DFT results

Q: What does r2SCAN give for Sc2TiRe3 (R-3m)?
A: The volume is 17 Å³/atom.

Task: estimate the r2SCAN result for PbNd4Te3 (I4/mmm).
Answer: volume 33 Å³/atom

Q: What does HSE06 give for Ag2MgGeTe4 (I-4)?
A: The volume is 32 Å³/atom.

Task: estimate the HSE06 result for TaV2O6 (P1).
Answer: volume 11 Å³/atom

Q: What does r²SCANh give for Hg3ZnTe4 (I-42m)?
A: The volume is 33 Å³/atom.

Task: estimate the r2SCAN result for CoCu3Al4 (P4/mmm).
Answer: volume 13 Å³/atom

Task: estimate the r2SCAN result for Zn2Co3O8 (P63mc).
Answer: volume 10 Å³/atom

Task: estimate the r²SCAN+rVV10 result for ordered Sc1.5In0.5N (P63/mmc).
Answer: volume 15 Å³/atom

Q: What does r²SCAN+rVV10 give for SrCd2Sb2 (P-3m1)?
A: The volume is 30 Å³/atom.
Experimentally, it has a volume of 30.04 Å³/atom (diffraction).

Q: What does r2SCAN give for Pt2Cu2Be (I4/mmm)?
A: The volume is 12 Å³/atom.

Q: What does HSE06 give for Ca2MnSi2O7 (P-421m)?
A: The volume is 13 Å³/atom.

Q: What does r²SCAN+rVV10 give for zinc tin arsenide (P-4m2)?
A: The volume is 25 Å³/atom.
Measurements on ZnSnAs2 (I-42d) find a volume of 25.04 Å³/atom (diffraction).